Calculated properties

Task: estimate the vdW-DF-cx result for half-Heusler HfNiSn.
Answer: theoretical VBM–CBM gap 0.4 eV
When HfNiSn (F-43m) is measured, the band gap is 0.22 eV (half-Heusler, approximate, undoped).

Task: estimate the PBEsol result for TiN (under uniaxial strain of +2.4% in the [111] direction).
Answer: electronic density of states near the Fermi level (within about 0.2 eV) 0.408 states/eV per atom, mean Fermi velocity ⟨v_F⟩ 7.194 10⁵ m/s, Drude plasma energy ħω_p averaged over directions 7.815 eV, Drude ħω_p (ab-plane component) 7.915 eV, free-carrier plasma energy in the c direction 7.609 eV and ρ_0λ averaged over transport directions 5.998 10⁻¹⁶ Ω m²
When unstrained TiN (Fm-3m) is measured, the plasma energy is 7 eV.

Q: What does PBEsol give for TiMo2 (space group I4/mmm)?
A: The electrical resistivity at 300 K is 8 uOhm cm.

Q: What does LDA give for kotulskite (PdTe) (space group P6_3/mmc) (biaxially strained by +1.5% in the (0001) plane)?
A: The volume is 21 Å³/atom.
As measured, unstrained PdTe (P63/mmc) has a volume of 21.17 Å³/atom (diffraction).

Task: estimate the PBEsol result for Li4HI3 (space group Pm-3m).
Answer: volume 23 Å³/atom

Task: estimate the LDA result for half-Heusler ScPdSb (under an applied pressure of 1.5 GPa).
Answer: volume 20 Å³/atom

Task: estimate the WC result for ordered Zr0.5Ti0.5C (space group P4/mmm) (superlattice, 1/1 stacking).
Answer: enthalpy of formation -0.9 eV per atom

Q: What does HSE06@PBE give for GaBPSb (space group P3m1) (-4.5% uniaxial strain along [0001], other dimensions held)?
A: The theoretical VBM–CBM gap is 1.0 eV.

Task: estimate the PBEsol result for epsilon-ZrH2 (space group I4/mmm).
Answer: bulk modulus B_0 141 GPa
Experiment gives it a bulk modulus of 125 GPa.

Task: estimate the SCAN result for D03 Cu3Sb.
Answer: electronic density of states near the Fermi level (within about 0.2 eV) 0.281 states/eV per atom and mean Fermi velocity ⟨v_F⟩ 6.407 10⁵ m/s

Q: What does PET-OMAD-S (machine-learned potential) give for Y4P3S (space group Pm-3m)?
A: The enthalpy of formation is -1.9 eV per atom.

Q: What does PBEsol give for δ′-NbN (space group P6_3/mmc) (under an applied pressure of 8 GPa)?
A: The volume is 10 Å³/atom.
In the lab, NbN (P63/mmc) at ambient pressure shows a volume of 10.55 Å³/atom (diffraction).